Simulation summary

At the GGA-PBE level, Mo3Ru6Ni [P3m1] (+1.5% uniaxial strain along [1-100]) shows a density of states within about 0.2 eV of the Fermi energy of 1.058 states/eV per atom.
At the r²SCAN level, NbRuMo [P3m1, no. 156] shows a density of states within about 0.2 eV of the Fermi energy of 1.165 states/eV per atom and a Fermi velocity averaged over the Fermi surface of 3.932 10⁵ m/s.
At the GGA-PBEsol level, Co (cobalt) [I4/mmm, no. 139] shows a density of states within about 0.2 eV of the Fermi energy of 1.324 states/eV per atom, a Fermi velocity averaged over the Fermi surface of 3.407 10⁵ m/s, a spin polarization near EF of -78.07 % and a largest local spin magnetic moment μ_spin of 1.711 μB. In experiments on Co (P63/mmc), the ordered moment is 1.71 μB (powder, for Co).
At the GGA-PBEsol level, a sheet of CrNbS4 (on the lattice of CrNbSe4) shows a density of states within about 0.2 eV of the Fermi energy of 0.396 states/eV per atom, a spin polarization near EF of 49.27 % and a largest local spin magnetic moment μ_spin of 2.539 μB.
At the r2SCAN+rVV10 level, CrTi3ZrN5 [I4mm, no. 107] (-2.4% biaxial strain in the (001) plane, other dimensions held) shows a density of states within about 0.2 eV of the Fermi energy of 0.327 states/eV per atom, a spin polarization near EF of -12.58 % and a largest local spin magnetic moment μ_spin of 2.131 μB.
According to GGA-PBE, GeTa2C2Sn [P3m1, no. 156] has a density of states within about 0.2 eV of the Fermi energy of 0.542 states/eV per atom.
At the GGA-PBEsol level, SnBeSe2 [R-3m, no. 166] shows a density of states within about 0.2 eV of the Fermi energy of 0.197 states/eV per atom and a Fermi velocity averaged over the Fermi surface of 5.404 10⁵ m/s.
According to GGA-PBE, Pt2O [P-3m1] (remark: doubtful) has a density of states within about 0.2 eV of the Fermi energy of 0.295 states/eV per atom, a direction-averaged Drude plasma frequency of 1.786 eV and a Drude ħω_p (ab-plane component) of 1.955 eV.
According to GGA-PBE, HfMoN2 [P-3m1, no. 164] (-4.5% biaxial strain in the (0001) plane, other dimensions held) has a density of states within about 0.2 eV of the Fermi energy of 0.217 states/eV per atom, a Fermi velocity averaged over the Fermi surface of 4.134 10⁵ m/s, a ΔE vs. the undeformed cell of 99.48 meV per atom and an avg. in-plane stress (+ = tension) of -35.72 GPa.
At the r²SCAN level, ThAu [Cmcm, no. 63] (+1.5% biaxial strain in the (001) plane) shows a density of states within about 0.2 eV of the Fermi energy of 1.043 states/eV per atom, a Fermi velocity averaged over the Fermi surface of 3.454 10⁵ m/s, a ΔE vs. the undeformed cell of 3.892 meV per atom and an avg. in-plane stress (+ = tension) of 1.543 GPa.
According to r²SCAN, Hf2RuNi [P4/mmm, no. 123] (+2% biaxial strain in the (001) plane) has a density of states within about 0.2 eV of the Fermi energy of 0.678 states/eV per atom.
At the GGA-PBE level, a sheet of GeSe2 (germanium diselenide) shows a density of states within about 0.2 eV of the Fermi energy of 0.288 states/eV per atom.
At the PBE+D3(BJ) level, NaAlTe2 [Amm2, no. 38] (on the lattice of AgAlTe2) shows a density of states within about 0.2 eV of the Fermi energy of 0.451 states/eV per atom and a Fermi velocity averaged over the Fermi surface of 4.735 10⁵ m/s.
At the GGA-PBEsol level, NaZn2In2 [I4/mmm, no. 139] shows a density of states within about 0.2 eV of the Fermi energy of 0.326 states/eV per atom.
According to GGA-PBEsol, Ag3Sn [Pm-3m] has a density of states within about 0.2 eV of the Fermi energy of 0.293 states/eV per atom, a Fermi velocity averaged over the Fermi surface of 11.73 10⁵ m/s, a Voigt–Reuss–Hill shear modulus of 26.54 GPa, an isotropic Young's modulus in the Voigt–Reuss–Hill (VRH) scheme of 73.22 GPa, a c11 of 126.5 GPa and a c12 of 88.55 GPa. Measurements on Ag3Sn (Pmmn) find a Young's modulus of 99 GPa (296 K).
At the GGA-PBEsol level, Ni2GaBi [Pmc21, no. 26] (-2.4% uniaxial strain along [001]) shows a density of states within about 0.2 eV of the Fermi energy of 0.344 states/eV per atom, a ΔE vs. the undeformed cell of 1.817 meV per atom and a uniaxial stress σ (positive in tension) of -1.469 GPa.
According to revPBE, Hf2Au [I4/mmm, no. 139] (+4.5% biaxial strain in the (001) plane, other dimensions held) has a density of states within about 0.2 eV of the Fermi energy of 0.456 states/eV per atom, a Fermi velocity averaged over the Fermi surface of 4.002 10⁵ m/s, a ΔE vs. the undeformed cell of 73.10 meV per atom and an avg. in-plane stress (+ = tension) of 11.27 GPa.
At the GGA-PBE level, SrNiOS [Pmmm] shows a density of states within about 0.2 eV of the Fermi energy of 0.749 states/eV per atom and a Fermi velocity averaged over the Fermi surface of 2.807 10⁵ m/s.
At the GGA-PBE level, TiSi2 (titanium disilicide) [Fm-3m, no. 225] shows a density of states within about 0.2 eV of the Fermi energy of 1.060 states/eV per atom, a Fermi velocity averaged over the Fermi surface of 3.633 10⁵ m/s, a spin polarization near EF of 19.39 % and a largest local spin magnetic moment μ_spin of 0.239 μB.
At the revPBE level, FeCo2Ni [P4mm, no. 99] (on the lattice of FeCo2Pd) shows a density of states within about 0.2 eV of the Fermi energy of 0.945 states/eV per atom, a Fermi velocity averaged over the Fermi surface of 3.106 10⁵ m/s, a spin polarization near EF of -62.84 % and a largest local spin magnetic moment μ_spin of 2.800 μB.
At the r²SCAN level, GaAl3Sb4 [Pmm2, no. 25] shows a density of states within about 0.2 eV of the Fermi energy of 0.560 states/eV per atom.
According to GGA-PBEsol, a sheet of WReSe4 has a density of states within about 0.2 eV of the Fermi energy of 0.387 states/eV per atom.
According to GGA-PBEsol, Sc3CoBC3 [Cm, no. 8] has a density of states within about 0.2 eV of the Fermi energy of 0.457 states/eV per atom.
At the GGA-PBEsol level, Pb2Ru2O5 [P4/mmm, no. 123] shows a density of states within about 0.2 eV of the Fermi energy of 0.687 states/eV per atom.